First-principles data

Crystal, Space group, Case, observed, Theory, Result
LaInO₃, "P6₃/mmc, no. 194", +2.4% (0001) biaxial strain, -, HSE06 hybrid DFT, computed minimum direct band gap 3.946 eV; E(ε) − E(0) 9.559 meV/atom; average in-plane stress (tensile positive) 4.147 GPa
LuSi₂TaO₈, "I4̄, no. 82", at the lattice parameters of LaSi₂TaO₈, -, PBE0, computed minimum direct band gap 5.783 eV
1T-HfSe₂, -, -2.4% (0001) biaxial strain, "unstrained HfSe2 (1T, P-3m1): smallest direct gap = 2.02 eV (reflectivity)", HSE06+D3(BJ), computed minimum direct band gap 2.059 eV
B3P2Sb, P3m1, "+1% biaxial strain in the (0001) plane, other dimensions held", -, PBE0, computed minimum direct band gap 2.917 eV